Ti2V3C5 (R-3m, #166), spin-orbit: if heavy; anisotropic Eliashberg theory in r2SCAN; Tc (anisotropic Eliashberg, r2SCAN, any SOC correction included) 8.5 K
Zn2AsP (P212121, #19); DFT-HSE06; calculated minimum vertical gap between the valence and conduction bands 1.59 eV
NiAlSi (Ima2, #46); DFT-r2SCAN; V/N 12.8 A^3/atom
FeCoP2 (Pmn21, #31), double counting: fixed, bands: r2scan, kelvin: 600, wavelength: 5000; r2SCAN+DMFT at 600 K with no U on the anions and a fixed double counting, paramagnetic, from the conductivity under 0.5 eV; effective plasma frequency ωp from the DMFT optical spectral weight below 0.5 eV 2.90 eV
ZnBe15O16 (P-4m2, #115); DFT-HSE06; calculated minimum vertical gap between the valence and conduction bands 4.94 eV
Li2B4O7 (LB4) (I41cd, #110), (101) facet; DFT-r2SCAN; specific surface energy 0.90 J m-2
V2O5 (P4); r2SCAN+rVV10; V/N 12.2 A^3/atom [measured: V2O5 (Pmmn): volume = 12.91 Å³/atom (diffraction)]
Cu3NbTeSe3 (R3m), temperature: 300; Boltzmann equation in PET-MAD, on a structure that the potential relaxed and DFT didn't; ratio of coherences' conductivity κC to total lattice thermal conductivity at 300 K (Boltzmann equation, machine-learned force field) 6.45 %; τ_4ph⁻¹/τ_tot⁻¹ for heat-carrying phonons at T = 300 K (machine-learned potential, Boltzmann equation) 25.3 %; κ-weighted median phonon MFP (MLIP, BTE, 300 K) 59.2 nm; κL along a at 300 K (MLIP, BTE) 1.84 W/(m·K); lattice thermal conductivity κb at 300 K from BTE calculations with an ML potential 1.84 W/(m·K); c-axis phonon thermal conductivity κph at T = 300 K (Boltzmann transport equation, MLFF) 1.90 W/(m·K)
TlBi2As2 (R-3m, #166); rev-vdW-DF2; total magnetic moment per atom 0.00 Bohr magnetons per atom
perovskite CaNbO3; DFT-r2SCAN; square root of the Fermi-surface average of v_F² 4.89 10⁵ m/s; plasma frequency ωp along a 3.88 eV; plasma frequency ωp along b 4.23 eV; unscreened plasma frequency along c 4.03 eV
Sr3NdGe4O12 (Im-3m, #229); r2SCAN+rVV10; formation energy per atom -2.55 eV per atom
TcGe (P213, #198), spin-orbit: if heavy; isotropic Eliashberg theory in r2SCAN; Tc (isotropic Migdal–Eliashberg) 2.3 K
LiMg4Au3Al4O12 (C2/m, #12); r2SCAN with independent particles and HSE06's gap, at 589 nm; birefringence at 589 nm (if below the direct band gap) 0.484; sub-direct-gap refractive index n(589 nm) 2.39
ThReCo (Imma), (301) surface; DFT-r2SCAN; vacuum work function 3.35 eV
TlAlGe2O6 (I41/a, #88); DFT-r2SCAN; V/N 16.2 A^3/atom
Ti3Al2O (P4132, #213), spin-orbit: if heavy; phonons alone in r2SCAN, at 300 K; ρph(300 K) 105.73 μΩ cm; electronic mean free path ℓ at T = 300 K from r²SCAN, with any spin–orbit coupling correction included 4.1 nm